Simulation summary

Calculations on MgIn2Se2S2 (space group P1, triclinic) with PET-MAD-S 1.6 (machine-learned potential) yield a mean atomic volume of 27 Å³ per atom.
Calculations on InS (space group I4/mmm) with HSE06+D3(BJ) yield a computed direct band gap of 1.782 eV. As measured, InS (orthorhombic, Pnnm) has a smallest direct gap of 2.58 eV (single crystal, 10 K, optical absorption).
Calculations on RbMgAgTe2 (space group I-4m2, tetragonal) (+0.5% uniaxial strain along [001]) with r²SCAN yield a computed direct band gap of 2.057 eV.
Calculations on HfTi2N2 (space group Immm, orthorhombic) with HSE yield a Debye temperature ΘD from the average sound velocity of 614.2 K.
Calculations on BaSrNb2O6 (space group Fm-3m, cubic) with rSCAN yield a mean atomic volume of 14 Å³ per atom.
With LDA, we obtain for TiSiO4 (space group F-43m) a me* of 3.27 m_e.
With MACE-MPA-0 (machine-learned potential), we obtain for Al2Tl2TeSe3 (space group P3m1, trigonal) a K0 of 37 GPa.
Calculations on Ce2Fe3CoP4 (space group C222, orthorhombic) with HSE yield a mean atomic volume of 14 Å³ per atom.
Calculations on Al3P2As (space group Imm2) (+1.5% biaxial strain in the (100) plane, other dimensions held) with HSE yield a computed direct band gap of 2.257 eV.
With HSE, we obtain for BaSrMo2O8 (space group Pm, monoclinic) (-1.6% biaxial strain in the (100) plane) a largest Mo–ligand distance in the first coordination shell of 1.776 Å and a lattice strain Δd/d0 of the (100) planes of 2.383 %.
Calculations on RuO2 (space group P42/mnm) (-2.25% biaxial strain in the (001) plane) with LDA (remark: without LO-TO splitting) yield a highest Γ-point phonon frequency of 796 cm^-1. In experiments on unstrained RuO2 (rutile, P42/mnm), the highest zone-centre phonon is 715 cm⁻¹ (B2g, highest of Raman-active modes only, Raman scattering).
With GGA-PBEsol, we obtain for SrPt2Al9 (space group P6/mmm, hexagonal) a mean atomic volume of 19 Å³ per atom.